Simulation summary

- ZrSi2O6 [C222], at 3 GPa: PBEsol a 5.138 angstrom, unit-cell edge length b 9.770 angstrom, lattice constant c 5.962 angstrom, D_calc 2.701 g/cc, average nearest-neighbor distance 1.648 angstrom, average nearest-neighbor distance at the 4-coordinate Zr site 1.934 angstrom
- In3GaSe4 [Cm]: PBE+D3(BJ) a 16.62 angstrom, unit-cell edge length b 3.964 angstrom, lattice constant c 6.884 angstrom, D_calc 5.396 g/cc, average nearest-neighbor distance 2.586 angstrom, lattice parameter β (conventional cell) 97.93 °
- EuPbTe2 [R-3m], +1.6% [0001] uniaxial strain: PBE a 4.621 angstrom, lattice constant c 23.22 angstrom, D_calc 7.127 g/cc, average nearest-neighbor distance 3.291 angstrom, shortest bond length from Pb to its first coordination sphere 3.306 angstrom, maximum distance from Pb to its first-shell neighbors 3.306 angstrom
- Zn6S5Se [P3m1]: PBEsol a 3.814 angstrom, lattice constant c 18.73 angstrom, D_calc 4.445 g/cc, average nearest-neighbor distance 2.324 angstrom, shortest bond length from Se to its first coordination sphere 2.390 angstrom, maximum distance from Se to its first-shell neighbors 2.438 angstrom
- α-cristobalite SiO2, biaxial ε_∥ = -1.5%, (001) plane: PBEsol a 4.970 angstrom, lattice constant c 6.998 angstrom, D_calc 2.308 g/cc, average nearest-neighbor distance 1.620 angstrom, shortest bond length from Si to its first coordination sphere 1.620 angstrom, maximum distance from Si to its first-shell neighbors 1.621 angstrom [expt.: unstrained SiO2 (low cristobalite, P41212): density 2.3 g/cm³ (296 K); unstrained SiO2 (α-cristobalite, P41212): a = 4.97, c = 6.93 Å (298 K)]
- La5Si5I3 [C2/m]: PBEsol a 23.84 angstrom, unit-cell edge length b 4.198 angstrom, lattice constant c 15.65 angstrom, D_calc 5.500 g/cc, average nearest-neighbor distance 2.850 angstrom, lattice parameter β (conventional cell) 110.3 °
- B20 PtAl [P213], at 9 GPa: r2SCAN a 4.813 angstrom, D_calc 13.23 g/cc, average nearest-neighbor distance 2.572 angstrom, shortest bond length from Pt to its first coordination sphere 2.572 angstrom, maximum distance from Pt to its first-shell neighbors 2.587 angstrom, volume strain ε_V -3.912 % [expt.: PtAl (FeSi type, P213) at ambient pressure: a = 4.863 Å (powder XRD with LaB6 standard); PtAl (P213) at ambient pressure: density 12.8 g/cm³ (X-ray)]
- HfWO5 [Pm]: PBE a 3.919 angstrom, unit-cell edge length b 3.821 angstrom, lattice constant c 6.645 angstrom, D_calc 7.474 g/cc, average nearest-neighbor distance 1.902 angstrom, lattice parameter β (conventional cell) 99.06 °
- Cu2In3Sn [Amm2], under 1.5 GPa: r2SCAN a 4.391 angstrom, unit-cell edge length b 3.244 angstrom, lattice constant c 17.15 angstrom, D_calc 8.025 g/cc, average nearest-neighbor distance 2.806 angstrom, maximum distance from Sn to its first-shell neighbors 3.272 angstrom
- TaMoSi2 [R-3m]: r2SCAN a 3.595 angstrom, lattice constant c 17.37 angstrom, D_calc 8.532 g/cc, average nearest-neighbor distance 2.515 angstrom
- Mg3ZnO4 [Cmmm], -2.4% uniaxial strain along [010]: PBE a 6.085 angstrom, unit-cell edge length b 8.334 angstrom, lattice constant c 3.045 angstrom, D_calc 4.350 g/cc, average nearest-neighbor distance 2.081 angstrom, shortest bond length from Zn to its first coordination sphere 2.096 angstrom
- MnAuAl4 [I422], +0.75% [001] uniaxial strain: PBE a 6.161 angstrom, lattice constant c 5.204 angstrom, D_calc 6.051 g/cc, average nearest-neighbor distance 2.630 angstrom, shortest bond length from Mn to its first coordination sphere 2.602 angstrom, maximum distance from Mn to its first-shell neighbors 2.644 angstrom